Computed values

| compound | space group | system | functional | remark | result | measured |
|---|---|---|---|---|---|---|
| Ag1 Cd1 Cu1 Si1 Te4 | #82 | - | HSE06 | - | theoretical band gap 1.2 eV | - |
| Ag1 Cu1 Hg1 S4 Sn1 | #82 | - | AM05 | - | volume 23 Å³ per atom | - |
| Al2 Ga1 P3 | #44 | - | GFN1-xTB (tight binding) | - | volume 22 Å³ per atom | - |
| O6 Pb2 Ru1 Sr1 | #148 | - | HISS | - | density of states within about 0.2 eV of the Fermi level 0.168 states/eV per atom; spin polarisation near the Fermi level 100 %; largest spin moment on one atom 1.782 μB | - |
| Ni2 O8 V2 Zn1 | #64 | - | N12 | - | theoretical band gap 0.6 eV | - |
| F1 O4 Rb3 S1 | #215 | - | HSE06 | - | theoretical smallest direct gap 6.358 eV | - |
| Sc2Y3AlN6 | Cmmm | - | EV93 | doubtful | mean electronic relative permittivity 10.43; long-wavelength refractive index (mean over directions) 3.229 | - |
| Ti3Ir2CoAl3 | P-62m | - | HSE06 | - | volume 15 Å³ per atom | - |
| Fe4Ir | I4/m | +1% uniaxial strain along [110] | PBEsol+DMFT | - | largest lasting moment of a d shell in the paramagnet 2.209 μB; largest instantaneous moment of a d shell 2.582 μB | - |
| Cu2 Zn1 Zr1 | #225 | - | WC | - | density of states within about 0.2 eV of the Fermi level 0.316 states/eV per atom; mean Fermi velocity 5.646 10⁵ m/s; elastic constant C11 197.9 GPa; elastic constant C12 129.4 GPa | - |
| Ru1 Ta1 W2 | #12 | - | r²SCAN+rVV10+SOC | - | density of states within about 0.2 eV of the Fermi level 0.696 states/eV per atom; mean Fermi velocity 4.884 10⁵ m/s | - |
| Cu4 Y1 Zn2 | #139 | - | LDA | - | volume 14 Å³ per atom | - |
| Gd3 Rb1 S6 Tl2 | #12 | - | r2SCAN | - | net magnetic moment 1.8 μB per atom | - |
| Zr3Sn | P63/mmc | - | PBEsol | - | density of states within about 0.2 eV of the Fermi level 0.831 states/eV per atom | - |
| As1 B6 P2 Sb3 | #156 | under biaxial strain of -2.4% in the (10-10) plane, other dimensions fixed | PET-MAD-S 1.6 (machine-learned potential) | - | lowest optical phonon at the zone centre (negative if imaginary) 64.92 cm⁻¹ | - |
| Li1 Mg1 Rb1 Te2 | #119 | - | PET-OMAD-S (machine-learned potential) | - | bulk modulus 19 GPa | - |
| B3 Cs1 S5 | #1 | - | r2SCAN | without LO-TO splitting | highest zone-center phonon frequency 960 cm⁻¹ | - |
| Al1 Mg4 | #71 | - | LDA | - | density of states within about 0.2 eV of the Fermi level 0.393 states/eV per atom | - |
| ordered In0.4Al0.6P | #160 | - | r2SCAN | - | hole mass (harmonic mean over directions) 0.318 m_e | - |
| MgCu2S2 | R-3m | on the lattice of MgCu2Se2 | HSE12s | - | theoretical smallest direct gap 1.614 eV | - |
| MgTlF3 | Pm-3m | at 8 GPa | LDA | - | theoretical smallest direct gap 3.831 eV | - |
| O3 Sn1 Ti1 | #11 | - | r2SCAN | - | lowest optical phonon at the zone centre (negative if imaginary) 55.36 cm⁻¹ | - |
| Au1 Ca1 Ga1 In1 | #12 | P = 1.5 GPa | HSE06 | - | volume 21 Å³ per atom | - |
| C4 Mo2 Si1 Zr1 | #156 | under biaxial strain of +1% in the (10-10) plane, other dimensions fixed | r2SCAN | without LO-TO splitting | highest zone-center phonon frequency 744 cm⁻¹ | - |
| scheelite-type BaWO4 | I41/a | - | PBEsol | - | lowest optical phonon at the zone centre (negative if imaginary) 58.67 cm⁻¹; mean lattice thermal conductivity at 300 K 2.163 W/(m K); lattice thermal conductivity across the c axis at 300 K 2.275 W/(m K); lattice thermal conductivity along the c axis at 300 K 1.938 W/(m K); mean lattice thermal conductivity at 300 K with a single isotope of each element 2.168 W/(m K) | thermal conductivity = 3 W/(m K) (single crystal, 298 K), thermal conductivity = 2.324 W/(m K) (single crystal, in the basal plane, 323.15 K, laser flash diffusivity with measured specific heat and density), thermal conductivity = 2.256 W/(m K) (single crystal, along c, 323.15 K, laser flash diffusivity with measured specific heat and density) |
| MoSi2-type Ti2Pd | #139 | -3% (100) biaxial strain | r2SCAN | - | volume 15 Å³ per atom | unstrained Ti2Pd (I4/mmm): volume = 16.00 Å³/atom (diffraction) |
| S6 Sn1 Ti1 Zr1 | #156 | - | HLE17 | doubtful | mean electron effective mass 0.56 electron masses | - |
| Ca3Tl3SeS2Cl3 | Cm | -2% uniaxial strain along [100] | DD-r²SCANH | - | theoretical smallest direct gap 4.237 eV | - |
| S1 Se2 Te1 Zn4 | #6 | - | r2SCAN | - | mean distance from Zn to its 4 nearest neighbours 2.478 Å | - |
| Hf1 O6 Sn1 Ti1 | #149 | P = 1.5 GPa | PBEsol | - | static dielectric constant 33 | - |
| TiAs2 | P6422 | - | HSE06 | - | theoretical band gap 0.0 eV | - |
| Br1 Cl2 I1 N2 | #2 | - | PET-OMat-S+D3(BJ) (machine-learned potential) | - | shear modulus (Hill average) 2.88 GPa; Young's modulus (Hill average) 7.23 GPa; highest zone-centre vibration of the computed cell 2424 cm⁻¹; energy of mixing from NBrCl and NICl in the P-1 structure -0.278 meV/atom; Poisson's ratio (Hill average) 0.257 | - |